Calculated properties

## B1 YN(001) slab, 12.1 Å thick layer
LDA results
theoretical min. direct gap: 0.145 eV
lab value: bulk YN (Fm-3m): smallest direct gap 1.45 eV (powder, optical absorption edge)

## NiNbO4(001) slab (P2/c), 9.9 Å thick layer
r²SCAN+rVV10 results
conduction band minimum below the vacuum level: 7.00 eV

## ordered W0.5Mo0.5Si2 (Cmmm)
PBE results
formation energy per atom: -0.42 eV atom⁻¹

## ScTaO4 (P21)
PBEsol results
volume: 10.8 Å³ per atom